Simulation summary

Compound & Symmetry & Case & measured & Theory & Remark & Result \\
\hline
CoNiSi4 (11-20) & R-3m, no. 166 & 5.7-Å-thick slab & - & DFT-PBE & - & γ_surf 1.6 J/m² \\
FeCoPt (100) & Imm2, no. 44 & 5.3-Å-thick slab & - & DFT-PBEsol & - & vacuum work function 4.7 eV \\
InAl2P2As & P3m1, no. 156 & Se_As, sublattice concentration 1/9 & - & DFT-PBEsol & doubtful & ΔE_sub 0.2 eV \\
MnVO4 & Cmmm, no. 65 & - & - & DFT-PBEsol & - & unit-cell edge length a 6.310 Å; b lattice parameter 6.374 Å; length of lattice vector c 2.821 Å; ρ_calc 4.972 g/cm³; mean nearest-neighbour distance 1.891 Å; closest atom–atom distance 1.885 Å \\
W & Im-3m & (111) surface, 14.6 Å film & W (Im-3m): mean surface energy = 2.765 J/m² & r2SCAN+rVV10 & doubtful: it includes the strain energy of another functional's geometry & γ_surf 4.1 J/m² \\
γ-pentaniobium trisilicide & - & neutral V_Si, 32-atom cell, Nb-rich growth conditions & - & PET-OMAD-S (machine-learned potential) & - & defect formation enthalpy ΔH_f 2.2 eV \\
Ga2AlAsSb2 & Imm2, no. 44 & - & - & PET-MAD-S 1.6+D3(BJ) (machine-learned potential) & - & modulus of rigidity (Hill average) 33.61 GPa; Hill Young's modulus E_H 84.44 GPa; Poisson's ratio from the Hill-averaged bulk and shear moduli 0.256; Vickers hardness H_V from an empirical formula 5.076 GPa; polycrystalline longitudinal sound velocity 4.496 km/s; transverse acoustic velocity v_T in polycrystalline form 2.574 km/s \\
Pt3Hg & Pm-3m & (111) surface, 6.9 Å film & - & optB88-vdW & - & DOS near E_F (about ±0.2 eV) 1.112 states/eV per atom \\
Si3Ge2Sn & P3m1, no. 156 & - & - & MACE-MPA-0 (machine-learned potential) & - & average volume per atom 24 Å³/atom \\
InAlTe3 & R-3 & (0001) surface, 19.5 Å film & - & DFT-PBEsol & - & γ_surf 0.1 J/m² \\
TaNbN2 & Amm2 & (100) surface, 13.3 Å film & - & PW91 & - & vacuum work function 4.2 eV \\
CaCd2P2 (11-20) & P-3m1, no. 164 & 4.3-Å-thick slab & - & DFT-PBEsol & - & electron affinity χ 3.5 eV \\
LaMn2Si2 (101) & I4/mmm, no. 139 & 3.7-Å-thick slab & - & DFT-PBE & - & DOS near E_F (about ±0.2 eV) 0.836 states/eV per atom; spin polarization near the Fermi level 2.02 %; highest spin moment of any atom 3.023 μ_B \\
zinc-blende aluminium nitride (110) & - & 6.2-Å-thick slab & AlN (P63mc): ionisation energy = 9.5 eV (air-exposed epitaxial film, unchanged after sputter and anneal, synchrotron ARUPS) & HSE06@PBE & - & ionization potential 6.6 eV \\
TlGaSSe & - & neutral V_Se in a sheet, 36-atom supercell, referenced to the pure elements & - & SCAN & doubtful: it includes the strain energy of another functional's geometry & defect formation enthalpy ΔH_f 0.9 eV \\
B20 PtAl & - & - & formation enthalpy = -199.9 kJ/mol (quoted from the de Boer and Pretorius compilations) & MS2 & doubtful: it includes the strain energy of another functional's geometry & formation energy -1.0 eV/atom \\